Calculated properties

| Formula | Symmetry | System | experimental value | Functional | Remark | Calculated band-gap energy [eV] |
|---|---|---|---|---|---|---|
| CoCuP | F-43m, cubic | - | - | HSE06 | - | 0.00 |
| Nb6Co7 mu phase | - | - | - | AM05 | - | 0.00 |
| ordered In0.5Ga0.5N | R3m, rhombohedral | shear strain of +3.6% between the [11-20] and [1-100] directions | In0.5Ga0.5N (alloy, wurtzite, P63mc): band gap = 1.75 eV (film, 295 K, optical absorption) | LDA | - | 0.18 |
| ordered Fe2CoSi0.25Ge0.75 | P-43m, cubic | - | - | HISS | doubtful: the cell isn't fully relaxed | 0.00 |
| TaMoRuNi5 | Pmm2, orthorhombic | - | - | LDA | - | 0.00 |
| Zn2SbTi3O8 | R-3m, rhombohedral | ε_biax = +2% in the (10-10) plane | - | optB88-vdW | - | 0.00 |
| ReNb2S3Se3 | P3m1 | - | - | r2SCAN+SOC | - | 0.00 |
| ScO2 (scandium dioxide) | C2/m, monoclinic | ε_biax = +1.2% in the (001) plane | - | HSE12 | - | 5.79 |
| Pt2PdSe6 | P-31m | - | - | HSE06+D3(BJ) | - | 0.00 |
| Na4CdAs2 | R-3m | -1.2% biaxial strain in the (0001) plane | - | HSE06 | - | 1.03 |
| PtRu8 | I4/mmm, tetragonal | fixed PtNi8 cell | - | LDA | - | 0.00 |
| ordered Ba0.5Sr0.5ZrO3 | Amm2, orthorhombic | ε_biax = +2% in the (100) plane | - | HSE06@PBE | - | 5.20 |
| 27H-silicon carbide | - | ε_biax = +0.5% in the (0001) plane | unstrained SiC (hexagonal, P63mc): band gap = 2.86 eV (single crystal) | HSE06 | - | 2.86 |
| Pb3HgS2Se2 | R3m | - | - | HSE06 | - | 0.90 |
| Ti5Ta4Pt | P4/mmm, tetragonal | - | - | TM | - | 0.00 |
| GeCl3F3Si | C2/m, monoclinic | - | - | LC-ωPBE | - | 11.97 |
| AlGa4NP4 | P1, triclinic | ε_biax = -2.4% in the (001) plane | - | LDA | - | 1.30 |
| CmCl3 | P63/m, hexagonal | shear strain of +3.6% between the [11-20] and [1-100] directions | - | r2SCANh | - | 5.30 |
| Rb2K2ZnP2 | R-3m, rhombohedral | +2.4% axial strain in the [1-100] direction | - | r2SCAN | - | 1.18 |
| T′-La2CuO4 | I4/mmm | +3.6% shear strain between [001] and [110] | - | PBEsol+DMFT | - | 0.00 |
| Ge2SiN4 | I-42d, tetragonal | +2% [001] uniaxial strain, lateral dimensions fixed | - | HSE06 | - | 4.16 |
| HgCdSSe | Cm | - | - | HSE06 | - | 0.91 |
| NbRu6Si5 | Cmmm | - | - | HSE03 | - | 0.00 |
| AuBiTe | C2/c | +2.4% biaxial strain in the (001) plane | - | PBEsol0 | - | 0.90 |